First-principles data

Formula	Symmetry	Case	Theory	Result	experimental value
TaNbP2	P3m1	-	DFT (PBEsol)	density of states within about 0.4 eV of the Fermi energy 0.554 states/eV per atom	-
NbTaLiKO₆	R3	-	DFT (PBE)	harmonic average of the effective mass of holes over crystal directions 1.815 m0	-
Ge₃SiO₈	P2	-1.5% biaxial strain in the (100) plane	HSE06@PBE	computed smallest direct gap 4.799 eV	-
AlCo₂Ti	P4/mmm	-	r2SCAN meta-GGA	ΔHf -0.52 eV/atom	AlCo2Ti (Fm-3m): formation enthalpy -220 kJ/mol, or -0.57 eV/atom (powder, 298 K, high-temperature direct synthesis calorimetry)